Simulation summary

formula; symmetry; case; experiment; functional; remark; result
InAlBi2; F-43m; -; -; MACE-MPA-0+D3(BJ) (machine-learned potential); without LO-TO splitting; highest optical phonon frequency at Γ 253 cm⁻¹
CsPtGe3; I4mm; -; -; r2SCAN; doubtful; D(E) averaged from about 0.2 eV below to about 0.2 eV above EF 0.398 states/eV per atom
NaHMn2O5; Cm; -; -; HSEsol; not the ground state; magnetization M 0.70 μ_B/atom
ZrGa; Pnma; -; -; revTPSS; doubtful: it includes the strain energy of another functional's geometry; formation energy -0.74 eV/atom
Ta3Nb3Si4; Amm2; -; -; MACE-MPA-0 (machine-learned potential); -; "shear modulus (VRH average) 127.5 GPa; VRH-averaged elastic modulus E 323.3 GPa; Poisson's ratio νH in the Hill approximation 0.269; aggregate compressional wave velocity VP 6.332 km/s; isotropic aggregate VS 3.562 km/s; elastic Debye temperature θD 473.9 K"
FeZnAsCl; Cm; (001) biaxial strain, ε = +2.4%; -; LDA; -; magnetization M 0.00 μ_B/atom
WVN2; Pmm2; on the lattice of NbVN2; -; r2SCAN; -; "D(E) averaged from about 0.2 eV below to about 0.2 eV above EF 0.506 states/eV per atom; average band velocity magnitude at EF 3.789 10⁵ m/s"
Ga3PAs2; Cc; (010) biaxial strain, ε = +1.5%; -; LDA; -; computed band gap Eg 0.59 eV
CdZnSSe; Cm; (010) biaxial strain, ε = +1.5%; -; Stillinger-Weber (force field); -; "strain energy per atom 4.247 meV/atom; direction-averaged in-plane stress σip (positive for tension) 1.898 GPa"
BP; -; sheet; -; PBE; -; CBM depth below vacuum 4.31 eV
cubic perovskite potassium zinc fluoride; -; -; volume 13.29 Å³/atom (diffraction); PBE; -; cell volume per atom 13.9 A^3/atom
HfW2VO8; P-4m2; -; -; WC; -; computed band gap Eg 0.00 eV
wurtzite zinc oxide; P63mc; external pressure of 8 GPa; ZnO (P63mc) at ambient pressure: volume 11.80 Å³/atom (diffraction); PET-OMAD-S (machine-learned potential); -; cell volume per atom 11.2 A^3/atom
CuAsSe2; P-4m2; -; -; PET-OMAD-S (machine-learned potential); -; cell volume per atom 22.3 A^3/atom
Au2In; P63/mmc; at 5 GPa; -; r2SCAN; -; (V − V0)/V0 -3.857 %
SnSiGeO6; P1; (010) biaxial strain, ε = +1.6%; -; PBEsol; -; "maximum first-shell Sn–neighbour separation r_max 1.951 Å; strain along the (010) plane normal -1.576 %"
Ga2NP; P3m1; -; -; WC; -; D(E) averaged from about 0.2 eV below to about 0.2 eV above EF 0.082 states/eV per atom
GeSi3; R3m; +2.4% biaxial strain in (0001), no Poisson relaxation; -; Tersoff (force field); -; "strain energy per atom 16.21 meV/atom; direction-averaged in-plane stress σip (positive for tension) 4.983 GPa"
Al5P3As2; I-4m2; -; -; optB88-vdW; doubtful; me* 0.38 m₀
tetragonal dimolybdenum nitride; -; -; a = 4.21, c = 8.06 Å (tetragonal), density 9.3 g/cm³ (β, tetragonal); PBEsol; -; "unit cell dimension a 4.216 Å; c-axis length 7.958 Å; density 9.669 g cm⁻³; mean nearest-neighbor separation 2.074 Å; distance from molybdenum to the closest atom in its first coordination shell 2.074 Å; maximum first-shell Mo–neighbour separation r_max 2.110 Å"
type-VIII clathrate silicon; -; -; Si (Fd-3m): volume 20.02 Å³/atom (diffraction); PET-OMAD-S (machine-learned potential); -; cell volume per atom 22.0 A^3/atom
PbB2GeO6; R-3; -; -; HSE06@PBE; -; computed lowest direct bandgap 5.760 eV
BaCaLuAsO6; P42/mmc; (001) biaxial strain, ε = +2%; -; PBE+D3; doubtful; directional harmonic mean hole mass ⟨1/mh*⟩⁻¹ 1.499 m₀
SnSi3C4; P-43m; -; -; r2SCAN; -; low-frequency dielectric constant 10.9
Li2CdPb; Fm-3m; -; a = 6.69 Å (diffraction); PBEsol; -; "density 7.245 g cm⁻³; mean nearest-neighbor separation 2.917 Å; unit cell dimension a 6.737 Å; mean distance d_avg of the 8 nearest atoms from the Cd site 2.917 Å"
β-tin nitride; -; +3% biaxial strain in (0001), no Poisson relaxation; -; PET-MAD-S 1.6 (machine-learned potential); -; lowest zone-center optical phonon frequency (negative if imaginary) 62.40 cm⁻¹
LiCaP; P-62m; -; -; HSE06@PBE; -; computed lowest direct bandgap 2.350 eV
K5NaTe3; P-62m; lattice fixed to that of K5NaSe3; -; r2SCAN; -; "mean nearest-neighbor separation 3.143 Å; average first-shell bond length around the Te site 2.787 Å"
CaZn5; P6/mmm; -; a = 5.4, c = 4.22 Å (Zn5Ca type); PBE; -; "density 5.713 g cm⁻³; mean nearest-neighbor separation 2.707 Å; unit cell dimension a 5.401 Å; c-axis length 4.222 Å; average first-shell bond length around the Zn site 2.650 Å"
In2YAlN4; P3m1; -; -; SevenNet-0 (machine-learned potential); -; elastic constant C44 32.52 GPa
HfVO4; P4/mmm; -; -; PBEsol; -; "D(E) averaged from about 0.2 eV below to about 0.2 eV above EF 0.364 states/eV per atom; spin polarization near the Fermi level 100 %; largest single-site spin moment (m_max) 1.078 μ_B"
Ga2PAs; P3m1; on the lattice of In2PAs; GaP0.5As0.5 (alloy, F-43m): smallest direct gap 2.04 eV (polycrystal, 1e+17 carriers per cm³, 300 K, electroreflectance); HSE06; -; computed lowest direct bandgap 0.155 eV